{"compound": "RbAgH2", "space_group": "I-42d", "method": "DFT-r2SCAN", "cell volume per atom [Å³/atom]": 17.5}
{"compound": "WSi4ON6", "space_group": "P-6m2", "method": "r2SCAN+rVV10", "cell volume per atom [Å³/atom]": 10.4}
{"compound": "monoclinic bismuth manganite", "space_group": "C2/c", "method": "r2SCAN+U fit to orders, Monte Carlo", "Curie temperature from energy mapping [K]": 273, "measured": "Curie temperature = 100 K (roughly, by magnetometry, on a single crystal)"}
{"compound": "CsInI2", "space_group": "P4/nmm", "method": "DFT-HSE06", "cell volume per atom [Å³/atom]": 58.9}
{"compound": "RbKO", "space_group": "R-3m", "method": "vdW-DF3-opt2", "ρ [g/cc]": 3.04}
{"compound": "Bi3InSn2Se8", "space_group": "C2/m", "method": "r2SCAN+rVV10", "magnetization M [Bohr magnetons per atom]": 0.00}
{"compound": "vanadium tetrabromide (VBr4)", "space_group": "Cmmm", "method": "r2SCAN+rVV10", "cell volume per atom [Å³/atom]": 27.7}
{"compound": "RbNi(SO4)2", "space_group": "P-3", "method": "r2SCAN+U", "cell volume per atom [Å³/atom]": 13.8}